Computed values

Formula & Symmetry & System & Method & Remark & Result & experimental value \\
\hline
HfZrS4 & - & sheet, +2% biaxial strain in its plane & HSE06 & - & calculated E$_g$^dir 2.167 eV & - \\
monoclinic yttrium scandium aluminum nitride Y$_3$Sc$_2$Al$_3$N$_8$ & Cm, #8 & - & r2SCAN & doubtful: it includes the strain energy of another functional's geometry & formation energy -1.64 eV per atom & - \\
rhombohedral copper zirconium hydride CuZrH$_6$ & R$\bar{3}$m, #166 & - & PBEsol & - & D(E) averaged from about 0.2 eV below to about 0.2 eV above E$_F$ 0.157 states/eV per atom & - \\
tungsten sulfide WS$_2$ & - & 2D sheet, +1.6% biaxial strain in its plane & PBE & without LO-TO splitting & highest optical phonon frequency at Γ 419 cm-1 & - \\
tetragonal lutetium tantalum oxide LuTaO$_4$ & P$\bar{4}$m2, #115 & - & PBE & - & direction-averaged hole mass m$_h$ (harmonic mean) 1.397 m₀ & - \\
trigonal TaSnS$_3$Te & P3m1, #156 & - & PBEsol & doubtful: it includes the strain energy of another functional's geometry & formation energy -0.45 eV per atom & - \\
cubic lithium zinc phosphide LiZnP & F$\bar{4}$3m, #216 & - & PBEsol & doubtful: the result may have an error that comes from the set-up or the analysis & VRH Young's modulus 123.0 GPa; C11 117.5 GPa; C12 19.56 GPa; Poisson's ratio (Voigt–Reuss–Hill average) 0.107; speed of sound (longitudinal, polycrystalline) 5.785 km s⁻¹; Debye temperature (elastic) 504.9 K & - \\
InNa3O2 & Pmmm & - & SevenNet-0 (machine-learned potential) & - & average volume per atom 17.8 Å³ per atom & - \\
diamond cubic Si & Fd-3m & - & r2SCAN & - & bulk modulus B 98 GPa & bulk modulus = 97.8 GPa \\
B$_2$PN & - & 2D sheet, +1.6% uniaxial strain along a shortest lattice vector & PET-MAD-S 1.6 (machine-learned potential) & - & strain energy 3.881 meV per atom; uniaxial membrane stress (negative in compression) 2.287 N/m & - \\
orthorhombic hafnium vanadium oxide Hf$_3$VO$_8$ & Cmmm, #65 & on the lattice of Hf3ZrO8 & PBEsol & - & net magnetic moment μ 0.08 μB per atom & - \\
monoclinic Ga$_5$PAs$_2$Sb$_2$ & Cm, #8 & - & mBJ & - & CBM effective mass 0.07 m₀ & - \\